DFT results

* B2 Ge1 Mo6 in P312: LDA volume per atom 14 Å³ per atom
* chalcopyrite AgAlS2: vdW-DF-C09 volume per atom 21 Å³ per atom [lab value: volume = 20.80 Å³/atom (diffraction)]
* ZnSiPSb in Cc: HSE06 computed band gap Eg 1.5 eV
* Ag10PtAu in Fmmm, +3% biaxial strain in the (100) plane: HSEsol computed band gap Eg 0.0 eV
* As1 I1 S1 in P3m1, in the SbSI lattice: HSE06+D3 computed minimum vertical band gap 2.211 eV
* Mg1 Pd5 in Cmmm, pressurized to 3 GPa: PET-OMat-S (machine-learned potential) minimum optical phonon frequency ω_min at the Γ point (imaginary modes negative) 117.7 cm^-1
* CrIrSe in Cmcm, on the lattice of CrIrTe: r2SCAN+D3(BJ) DOS within ~0.2 eV of EF 0.383 states/eV per atom
* As6 Ga5 In2 Sb1 in R3m: HSE06 formation enthalpy -0.4 eV per atom
* ordered Ba1.5Sr1.5OSe2 in C2: r2SCAN volume per atom 29 Å³ per atom
* O2 Si1 in P6322, +3.38% shear deformation between [11-20] and [1-100]: TPSSh computed minimum vertical band gap 6.875 eV, ΔE vs. the undeformed cell 1.914 meV per atom, shear stress τ 1.296 GPa [lab value: unstrained O2 Si1 (P42/mnm): optical gap = 8.75 eV (single crystal, 290 K, optical absorption threshold)]
* ordered BeCd0.5Hg0.5Se2 in I-4: PBEsol computed band gap Eg 1.3 eV
* Ge1 Hf1 O8 Pb2 in Cmm2: LDA (remark: doubtful: the gap is so narrow that the bands may be inverted) average electron effective mass 0.18 m0
* H1 Sn1 Zr3 in Pm-3m, in the Ti3SnH lattice: PBEsol DOS within ~0.2 eV of EF 0.921 states/eV per atom, directionally averaged bare plasma frequency 5.699 eV, mean ρ0 × λ over crystal directions 6.829 10⁻¹⁶ Ω m²
* Pt1 Se6 Sn1 Ti1 in P312, pressurized to 3 GPa: r2SCAN+rVV10 a 6.341 Å, lattice parameter c 5.755 Å, density 6.923 g/cm³, nearest-neighbor distance averaged over all atoms 2.540 Å, shortest Sn–neighbor distance in the first coordination shell 2.669 Å, longest center-to-vertex distance in the Sn coordination polyhedron 2.669 Å
* Ge5 P6 Sn1 in Cm, pressurized to 1.5 GPa: rVV10 DOS within ~0.4 eV of EF 0.100 states/eV per atom
* ordered In0.75Al0.25N in Pm: LDA computed minimum vertical band gap 0.394 eV
* hcp Fe in P63/mmc, +2.25% shear deformation between [0001] and [1-100]: vdW-DF2 DOS within ~0.2 eV of EF 1.439 states/eV per atom, average band velocity magnitude at EF 3.296 10⁵ m/s, ΔE vs. the undeformed cell 2.357 meV per atom, shear stress τ 3.071 GPa
* Li1 O4 Rb1 S1 in F-43m: PBEsol formation enthalpy -2.0 eV per atom
* ordered In0.75Al0.25P0.25As0.75 in Pmm2, pressurized to 4 GPa: HSE06 computed band gap Eg 1.4 eV
* ordered Hf0.5Ti0.5Se2 in C2/m: LDA DOS within ~0.2 eV of EF 0.225 states/eV per atom
* Be1 Hg1 S2 in P-4m2: LDA formation enthalpy -0.7 eV per atom
* ordered Hg0.75Zn0.25S0.5Te0.5 in Pmm2, (001) in-plane biaxial strain of +1.2%: PBEsol (remark: without LO-TO splitting) highest phonon wavenumber at q = 0 (without LO–TO splitting) 246 cm^-1
* Ni1 Ru1 Ta1 W1 in Pmmm: PET-OMat-S (machine-learned potential) (remark: without LO-TO splitting) highest phonon wavenumber at q = 0 (without LO–TO splitting) 226 cm^-1
* Cl3 H1 Rb4 in Cmmm, pressurized to 4 GPa: LDA computed band gap Eg 3.8 eV
* Br1 Co1 F1 in P21/m: HSE06 largest atomic spin magnetic moment 2.722 μ_B
* HfPdAgCd in F-43m: RPA@r2SCAN formation enthalpy -0.3 eV per atom
* KPS2 in P-3m1: SCAN formation enthalpy -0.5 eV per atom
* Al1 Ga2 Sb3 in I-4m2, +2.4% strain applied along the [100] axis: PBEsol volume per atom 29 Å³ per atom
* ordered Sn0.75Ge0.25O2 in P-4m2: PBEsol static dielectric constant ε0 16
* Hf4InGaN2 in P-6m2: r2SCAN formation enthalpy -1.2 eV per atom
* N1 P5 Rb2 in Fmmm: PBEsol+D3(BJ) (remark: doubtful: it includes the strain energy of another functional's geometry) ΔH_mix relative to RbN3 (I4/mcm) and RbP3 (I4/mcm) 12.10 meV per atom
* ordered Hg0.25Mg0.75S0.5Te0.5 in P3m1: HSE06 computed band gap Eg 1.3 eV